GeSi3 [R3m], -2.4% biaxial strain in the (0001) plane by GFN1-xTB (tight binding) (remark: doubtful: the gap is so narrow that the bands may be crossed or inverted) => calculated bandgap energy 0.11 eV
NbZrSr2O6 [#25], at a pressure of 6 GPa by DFT-PBEsol => calculated bandgap energy 0.00 eV
Ge3N2O3 [Cmc21] by DFT-PBEsol => calculated bandgap energy 1.37 eV
MgCdS2 [R-3m] by PBE+D4 => calculated bandgap energy 1.40 eV
ScYN2 [#123], +1% uniaxial deformation along [110] by DFT-HSE06 => calculated bandgap energy 0.95 eV
GdNbO4 [I41/amd] by DFT-r2SCAN => calculated bandgap energy 4.45 eV [expt.: GdNbO4 (monoclinic fergusonite, C2/c): band gap = 4.93 eV (powder, UV-vis diffuse reflectance)]
LiCaCuAl [F-43m], on the lattice of LiCaAgAl by DFT-PBE => calculated bandgap energy 0.00 eV
Sn4Ge3C [#215], at a pressure of 1.5 GPa by DFT-PBE => calculated bandgap energy 0.00 eV
Al3InAs4 [#115], keeping the GaAl3As4 lattice by HSE06@PBE => calculated bandgap energy 1.98 eV
SnGe3Br8 [#187] by HSE06@PBE => calculated bandgap energy 2.34 eV
La2FeScO6 [P4/mmm], at 5 GPa by AM05 => calculated bandgap energy 0.00 eV
Co2VTi [#25] by DFT-PBEsol => calculated bandgap energy 0.00 eV
MoW3Se8, sheet, on the lattice of MoW3S8 by DFT-PBEsol => calculated bandgap energy 1.40 eV
zinc-blende ZnS, at a pressure of 4 GPa by HSE06@PBE => calculated bandgap energy 3.42 eV [expt.: ZnS (zinc blende, F-43m) at ambient pressure: band gap = 3.68 eV (direct, bulk)]
3C-SiC by revPBE+SOC => calculated bandgap energy 1.38 eV [expt.: band gap = 2.42 eV (cubic)]
Mn3Ni3Sn2 [P4mm] by DFT-PBEsol => calculated bandgap energy 0.00 eV